DFT-PBE run on TaVTi2O8 (space group Immm) finished: total magnetic moment per atom = 0.17 μB per atom
DFT (LDA) run on ZrPbBr6 (space group P312, #149), isolated sheet, 1L finished: cleaving energy = 0.14 J/m2
DFT-PBEsol run on ordered Ta0.5Nb0.5N (space group P-6, #174), H incorporated on the N sublattice, 1 out of 18 finished: unit cell dimension a = 5.168 Å, unit-cell parameter c = 5.811 Å, average bond length at the dopant site (5 nearest neighbors) = 2.125 Å, relative change in volume per atom = -0.295 %
DFT-PBE run on ZnPd4Mn (space group P2_1/m, #11) (remark: not the ground state) finished: total magnetic moment per atom = 0.77 μB per atom
PBE+D3 run on Zn4Hg2Se3Te3 (space group P3m1, #156), Bi incorporated on the Te sublattice (site 2 of 3), 1 out of 9 (remark: doubtful: it includes the strain energy of another functional's geometry) finished: substitution energy E_sub = 1.42 eV
DFT-r2SCAN run on In3As2Sb (space group I-4m2, #119), (100) surface, 8.8-Å-thick slab finished: valence band maximum below the vacuum level = 4.89 eV
RPBE+D3 run on Al2In2N3P (space group Cm, #8), (010) surface, 7.0-Å-thick slab finished: CBM depth below vacuum = 4.10 eV
DFT-PBE run on Heusler FeCo2In (space group Fm-3m), (110) surface, 4.2 Å film finished: calculated energy band gap = 0.00 eV
DFT-PBE run on ordered Ta0.4Nb0.6N (space group Amm2, #38), (010) surface, 14.8-Å-thick slab finished: calculated energy band gap = 0.00 eV
DFT (LDA) run on MnZn (space group Pm-3m), (110) surface, 8.3 Å film finished: work function Φ = 4.79 eV
DFT-PBEsol run on InGa3O6 (space group R3), Ge substituting for Ga (site 3 of 3), 1 in 12 finished: unit cell dimension a = 5.159 Å, unit-cell parameter c = 13.73 Å, average bond length at the dopant site (6 nearest neighbors) = 1.967 Å, relative change in volume per atom = 1.122 %
DFT-PBE run on α-Bi2Mg3 (space group P-3m1, #164), (11-20) surface, 9.3-Å-thick slab (remark: doubtful: the gap is so narrow that the bands may be crossed or inverted) finished: calculated min. direct gap = 0.124 eV
DFT-PBE run on cubic HgTe (space group F-43m, #216), (110) surface, 6.9-Å-thick slab (remark: doubtful: it includes the strain energy of another functional's geometry) finished: specific surface energy = 0.13 J/m2
DFT-PBE run on YP (space group Fm-3m, #225), (001) surface, 16.8-Å-thick slab finished: D(E) averaged from about 0.2 eV below to about 0.2 eV above EF = 0.095 states/eV per atom
DFT-HSE06 run on half-Heusler PtTiGe, (110) surface, 10.5-Å-thick slab finished: calculated min. direct gap = 0.457 eV
DFT-PBEsol run on GePbCSn (space group P3m1, #156) finished: unit cell dimension a = 3.991 Å, unit-cell parameter c = 6.741 Å, crystal density = 7.332 g cm⁻³, average nearest-neighbor distance = 2.339 Å, shortest interatomic distance = 2.193 Å
DFT-PBEsol run on GaIn2 (space group Fmmm, #69), (010) surface, 7.2-Å-thick slab finished: work function Φ = 4.09 eV
Stillinger-Weber (force field) run on ordered Cd0.75Hg0.25S0.25Te0.75 (space group R3m, #160) finished: volume per atom = 31.5 Å³/atom
DFT-PBE run on B1 PbTe, (001) surface, 16.1-Å-thick slab finished: CBM depth below vacuum = 3.71 eV; vs experimental value: PbTe (cubic, Fm-3m): electron affinity 4.6 eV (298 K)
DFT (LDA) run on ZrYCl2 (space group R3m, #160), isolated sheet, 1L finished: enthalpy of formation = -1.53 eV atom⁻¹
DFT-PBEsol run on PtNiSi2 (space group Pmc21), (010) surface, 17.3 Å film finished: work function Φ = 4.78 eV
DFT-PBEsol run on Pb4Pd (space group Ccce, #68), (110) surface, 8.8-Å-thick slab finished: work function Φ = 3.90 eV
DFT-PBEsol run on tetragonal ZnF2 finished: volume per atom = 11.7 Å³/atom; vs experimental value: volume 11.56 Å³/atom (diffraction)
PW91 run on ordered W0.5Mo0.5O2 (space group Cmmm, #65), (100) surface, 7.0-Å-thick slab finished: D(E) averaged from about 0.2 eV below to about 0.2 eV above EF = 0.477 states/eV per atom
DFT-PBE run on ordered Hf0.5Zr0.5NiSn (space group R3m, #160), (11-20) surface, 8.5-Å-thick slab finished: CBM depth below vacuum = 3.73 eV
r²SCAN+rVV10 run on SnSO4 (space group Pnma), sheet, 1 layer finished: CBM depth below vacuum = 3.68 eV
SevenNet-0 (machine-learned potential) run on ZrO2 (space group Pca2_1, #29), S incorporated on the O sublattice (3-fold site), 1 out of 16 finished: substitution energy E_sub = 4.38 eV
MACE-MPA-0 (machine-learned potential) run on ordered NiSi0.5Ge0.5 (space group Pmc2_1, #26) finished: GH = 66.92 GPa, Hill-averaged Young's modulus = 174.5 GPa
DFT-r2SCAN run on Si5C (space group I-4m2, #119), (100) surface, H-capped slab of thickness 5.3 Å finished: CBM depth below vacuum = 3.80 eV
PBE+D3(BJ) run on ordered HfSe0.5Te1.5 (space group P3m1, #156) finished: D(E) averaged from about 0.4 eV below to about 0.4 eV above EF = 0.410 states/eV per atom
DFT-PBE run on Mo (space group Im-3m), Ni substituting for Mo, 1 in 32 finished: D(E) averaged from about 0.4 eV below to about 0.4 eV above EF = 0.728 states/eV per atom
DFT-PBEsol run on Ga3AsSb2 (space group I-4m2, #119), Si incorporated on the As sublattice, 1 out of 5 finished: substitution energy E_sub = 1.05 eV